Computed values

We ran HISS on BaCu2As2 in P4/nmm (remark: without LO-TO splitting) and found that its highest-frequency Γ mode without LO–TO splitting is 182 cm-1. We ran SG4 on MgGeAs2 in Pna21 and found that its electron effective mass m* is 0.08 m0. We ran SCAN on Pd5AlGe in P4/mmm and found that its density of states within about 0.2 eV of the Fermi energy is 0.319 states/eV per atom. We ran DFT-r2SCAN on CsCl-type TiCo (+2% biaxial strain in the (110) plane) (remark: without LO-TO splitting) and found that its highest-frequency Γ mode without LO–TO splitting is 243 cm-1. When In2AlGaSbAs3 in Cm is calculated with r2SCAN+SOC, the mean atomic volume is 27 Å3/atom. We ran DFT-r2SCAN on Hf2CoN in Cmcm and found that its first-shell Co bond distance (max.) is 2.822 Å. We ran DFT-r2SCAN on CuGe2As3 in Cm and found that its mean atomic volume is 22 Å3/atom. We ran PET-OMat-S (machine-learned potential) on RhSc2AlS6 in R-3 and found that its C44 is 37.37 GPa, its highest Gamma-point phonon wavenumber of the calculated cell is 335.7 cm-1, its alloy formation enthalpy from the R-3 parent compounds RhAl3S6 and RhSc3S6 is 32.38 meV atom⁻¹, its ν_H is 0.301, its polycrystalline longitudinal elastic wave velocity v_l is 5.567 km/s and its shear sound speed (polycrystalline) is 2.969 km/s. We ran mBEEF on β-silver aluminium oxide (+3% uniaxial strain along [001]) and found that its mean atomic volume is 13 Å3/atom. Experimentally, unstrained AgAlO2 (Pna21) has a volume of 12.73 Å³/atom (diffraction). We ran PET-MAD-S 1.6+D3(BJ) (machine-learned potential) on TiSi4C5 in I-4m2 and found that its heat of formation is -0.3 eV atom⁻¹. When Co2HfSi2 in Fmmm is calculated with DFT-r2SCAN, the density of states within about 0.4 eV of the Fermi energy is 0.476 states/eV per atom. When LaNiO3 in R-3c is calculated with DFT-PBEsol, the density of states within about 0.2 eV of the Fermi energy is 0.392 states/eV per atom.